First-principles data

We ran PBEsol+DMFT on GaCo2Hf (#123) and found that its largest lasting magnetic moment of any d shell in the paramagnetic regime is 0.194 Bohr magnetons, its instantaneous d-shell moment (maximum over sites) is 1.411 Bohr magnetons and its quasiparticle mass renormalisation is 1.337. When C24H18N6 (#2) is calculated with PET-OMAD-S+D3(BJ) (machine-learned potential), the cell volume per atom is 10 Å3/atom. In the lab, it shows a volume of 10.20 Å³/atom (298 K, diffraction). We ran PBEsol on Pt2Co4Fe2Mn (#156) and found that its formation enthalpy is 0.1 eV/atom. We ran HSE06 on Mn2O3 (R-3) (-2% biaxial strain in the (0001) plane) and found that its theoretical electronic band gap is 0.2 eV. In experiments on unstrained Mn2O3 (ζ, perovskite, P-1), the band gap is 0.45 eV (direct). When Ba2Sr2SiGeS8 (Pm) is calculated with ωB97X, the theoretical lowest direct band-gap energy E_dir is 8.643 eV. When In3B2As2Sb3 (#8) is calculated with PET-OMAD-S (machine-learned potential), the formation enthalpy is 0.2 eV/atom. When FeKSe2 (#15) is calculated with LDA, the largest local spin magnetic moment μ_spin is 2.751 Bohr magnetons. In the lab, it shows an ordered moment of 3 μB (for Fe, moment perpendicular to chain). When In3YC3 (#194) is calculated with evGW0@r2SCAN, the theoretical lowest direct band-gap energy E_dir is 0.952 eV. When KNiCl3 (potassium nickel trichloride) (#221) (at the lattice parameters of KHgCl3) is calculated with SevenNet-l3i5 (machine-learned potential), the incompressibility is 16 GPa. We ran optB88-vdW on Hf5Fe4Cu (P4/mmm) (remark: doubtful: it includes the strain energy of another functional's geometry) and found that its formation enthalpy is -0.3 eV/atom. We ran r2SCAN+rVV10 on SnInNb6 (#200) and found that its near-Fermi-level density of states (DOS, window half-width ≈ 0.2 eV) is 1.433 states/eV per atom. We ran PBEsol on AuLiBr2 (#166) and found that its formation enthalpy is -0.9 eV/atom. We ran GFN1-xTB (tight binding) on Ge3Sn8C (P3m1) (remark: doubtful: it relaxed to a cell whose proportions differ from the given one's by over 8%) and found that its C44 is 10.77 GPa, its ν_VRH is 0.421, its longitudinal wave speed c_L in a polycrystal is 3.800 km s⁻¹, its polycrystalline shear wave velocity is 1.407 km s⁻¹ and its Debye temperature from elastic constants is 158.2 K. When CaIrO3-type Al2O3 (Cmcm) (at 6 GPa) is calculated with rigid-ion Morse (force field), the cell volume per atom is 8 Å3/atom. In experiments on Al2O3 (R-3c) at ambient pressure, the volume is 8.47 Å³/atom (300 K, diffraction). When C22H15F2O6P (#1) is calculated with HSE06+D3(BJ), the theoretical lowest direct band-gap energy E_dir is 4.632 eV. When Ga2ReTi2 (#127) is calculated with PBEsol, the cell volume per atom is 15 Å3/atom.